Simulation summary

Formula  Space group  Theory  Result  experimental value
HfPt7  Fm-3m  MACE-MPA-0 (machine-learned potential)  shear modulus (Hill average) 69.42 GPa; Young's modulus (Hill average) 190.0 GPa; elastic constant C11 301.6 GPa; elastic constant C12 211.1 GPa; elastic constant C44 92.48 GPa; Poisson's ratio (Hill average) 0.369  -
KAuO2  Cmcm  SevenNet-0 (machine-learned potential)  volume 20.7 Å³/atom  KAuO2 (Pmmm): volume = 15.75 Å³/atom (diffraction)